- ordered Ga0.25Al0.75As [P3m1], Zn_Al defect (site 2 of 3), 1 in every 12 substituted: PBEsol substitutional energy 1.09 eV
- MnPt2Al, (110) surface slab, ≈12 Å thick, Al → Zn substitution at the outermost Al sites: HSE06 total magnetic moment per atom 1.18 μB/atom
- ScPdCuSn [F-43m], Al_Sn defect, 1 in every 8 substituted: r2SCAN D(E) averaged from about 0.4 eV below to about 0.4 eV above EF 0.367 states/eV per atom
- ordered Ta0.5Nb0.5Mo2P3 [P-6m2], neutral Mo_Nb defect, vs. pure elements, 48 atoms/cell: PBEsol formation energy E_f 0.61 eV
- ordered Ga0.5Al0.5As [Pm], neutral As_i defect, vs. pure elements, 48 atoms/cell: HSE06 (remark: doubtful: it includes the strain energy of another functional's geometry) formation energy E_f 3.65 eV
- vanadium diselenide (VSe2) [Cmce], two-dimensional (2D) nanosheet, layer count 4: rVV10 E_vac − EF 5.47 eV; vs experimental value: VSe2 (P-3m1): work function = 5 eV (film, 1 layer, 300 K, synchrotron photoemission)
- Y2ScZr3N6 [C2/m], (010) surface, 9.8 Å film: PBEsol E_vac − EF 2.59 eV
- Sc6IrO12 [R-3], neutral Ir interstitial, 38-atom cell: r2SCAN net spin magnetisation per cell 1 Bohr magnetons, largest local magnetic moment (spin contribution) 0.566 Bohr magnetons
- SrAl [R-3m]: HSE03 D(E) averaged from about 0.2 eV below to about 0.2 eV above EF 0.464 states/eV per atom, average electron speed at the Fermi level 3.636 10⁵ m/s
- VMo3Ge8 [Immm]: MS2 D(E) averaged from about 0.4 eV below to about 0.4 eV above EF 0.321 states/eV per atom
- Zr3TiC2Sn2 [P3m1], neutral Zr vacancy (site 2 of 3), 32-atom cell, from the pure elements: LDA (remark: doubtful: it includes the strain energy of another functional's geometry) formation energy E_f 4.67 eV
- ordered Cs1.5KLi0.5Bi [R-3m]: mBEEF average volume per atom 45.3 Å^3/atom
- Sc3RhIn3Sn2 [P-62m]: PBEsol elastic modulus C33 125.0 GPa, elastic modulus C44 55.74 GPa, ν (Hill average) 0.277, longitudinal sound velocity vl (polycrystalline) 4.501 km s⁻¹, polycrystalline shear wave velocity 2.499 km s⁻¹, elastic Debye temperature θD 298.9 K
- ordered MoSe0.5Te1.5 [C2/m], two-dimensional (2D) nanosheet, layer count 1: r2SCAN+rVV10 enthalpy of formation -0.32 eV per atom
- MnFe2Co [Pmm2], (110) surface, 10.2 Å film: HSE06 total magnetic moment per atom 2.90 μB/atom
- CaPtAl [Pnma], (100) surface, 3.5 Å film: HSE06 (remark: doubtful: it includes the strain energy of another functional's geometry) surface energy σ 1.17 J/m²